| compound | space group | case | method | result | observed |
|---|---|---|---|---|---|
| Zr2Sn | P6_3/mmc | - | PBEsol | lowest optical phonon at the zone centre (negative if imaginary) 71.31 cm⁻¹ | - |
| FeNiCu2 | I-4m2 | - | PBEsol | lowest optical phonon at the zone centre (negative if imaginary) 195.6 cm⁻¹ | - |
| PbMn2F6 | P-31m | - | PBEsol | lowest optical phonon at the zone centre (negative if imaginary) 65.34 cm⁻¹ | - |
| Ni2AgAl5 | Imm2 | - | SevenNet-l3i5 (machine-learned potential) | lowest optical phonon at the zone centre (negative if imaginary) -31.03 cm⁻¹ | - |
| Rb2Sb2OSe3 | P1 | - | PBEsol | lowest optical phonon at the zone centre (negative if imaginary) 33.18 cm⁻¹; mean electronic relative permittivity 5.273; long-wavelength refractive index (mean over directions) 2.296 | - |
| Fe6Cu3PdNi2 | P4/mmm | - | PBEsol | lowest optical phonon at the zone centre (negative if imaginary) 55.08 cm⁻¹ | - |
| TaRh | Pmma | - | PET-OMat-S (machine-learned potential) | lowest optical phonon at the zone centre (negative if imaginary) 49.43 cm⁻¹ | - |
| SnCd2STe2 | Imm2 | - | PET-MAD-S 1.6 (machine-learned potential) | lowest optical phonon at the zone centre (negative if imaginary) -67.57 cm⁻¹ | - |
| ordered Sr0.5Ca0.5As2 | C2/m | - | HSE06 | lowest optical phonon at the zone centre (negative if imaginary) 52.09 cm⁻¹ | - |
| Hf6Sb2As | P-62m | - | PET-OMat-S (machine-learned potential) | lowest optical phonon at the zone centre (negative if imaginary) 49.49 cm⁻¹ | - |
| Sc3Pd4Zn2 | C2/m | - | PBEsol | lowest optical phonon at the zone centre (negative if imaginary) 54.76 cm⁻¹ | - |
| Zr2V2B3 | C2/m | - | PET-OMAD-S (machine-learned potential) | lowest optical phonon at the zone centre (negative if imaginary) 164.6 cm⁻¹ | - |
| CH6BF4N3 | R3m | - | rVV10 | lowest optical phonon at the zone centre (negative if imaginary) 70.65 cm⁻¹ | - |
| NaCl-type barium sulfide | - | +0.8% biaxial strain in the (111) plane | PBEsol | lowest optical phonon at the zone centre (negative if imaginary) 142.4 cm⁻¹; mean electronic relative permittivity 4.982; long-wavelength refractive index (mean over directions) 2.232; birefringence (extraordinary less ordinary index) -0.007 | unstrained BaS (Fm-3m): refractive index 2.155 (at 589 nm); unstrained BaS (rock-salt, Fm-3m): electronic permittivity 4.5 |
| ZnHg4S2Se3 | Imm2 | - | PET-MAD-S 1.6 (machine-learned potential) | lowest optical phonon at the zone centre (negative if imaginary) 16.67 cm⁻¹ | - |
| MoIrRu3Ni3 | P-4m2 | - | MACE-MPA-0 (machine-learned potential) | lowest optical phonon at the zone centre (negative if imaginary) 104.7 cm⁻¹ | - |